DFT results

At the r²SCAN level, In₆P₅As [C222] (under biaxial strain of -2.4% in the (001) plane) (remark: without LO-TO splitting) shows a maximum zone-center phonon frequency (no LO-TO splitting) of 342 cm-1. At the GGA-PBEsol level, CdPbSSe [R3m] (pressure: 2 GPa) (remark: without LO-TO splitting) shows a maximum zone-center phonon frequency (no LO-TO splitting) of 212 cm-1. According to EAM (force field), Ni2PtPd [I4/mmm] (remark: without LO-TO splitting) has a maximum zone-center phonon frequency (no LO-TO splitting) of 258 cm-1. At the rigid-ion Morse (force field) level, Zr₃GeO₈ [Pmm2] (remark: doubtful: it relaxed to a cell whose proportions differ from the given one's by over 8%; without LO-TO splitting) shows a maximum zone-center phonon frequency (no LO-TO splitting) of 1085 cm-1. According to r²SCAN, GaAuLi₂ [F4̄3m] (pressure: 15 GPa) (remark: without LO-TO splitting) has a maximum zone-center phonon frequency (no LO-TO splitting) of 476 cm-1. According to GGA-PBE, rubidium auride (RbAu) [Pm3̄m] (under biaxial strain of +2.25% in the (001) plane) (remark: without LO-TO splitting) has a maximum zone-center phonon frequency (no LO-TO splitting) of 56 cm-1. Experiment gives GeO2 (rutile-type, P42/mnm) a highest zone-centre phonon of 873 cm⁻¹ (300 K, micro-Raman spectroscopy). According to GGA-PBE, germanium(IV) oxide (GeO₂) [R32] (remark: without LO-TO splitting) has a maximum zone-center phonon frequency (no LO-TO splitting) of 926 cm-1. According to PET-OMAD-S (machine-learned potential), Y2PdInSi4 [P4/mmm] (remark: without LO-TO splitting) has a maximum zone-center phonon frequency (no LO-TO splitting) of 301 cm-1.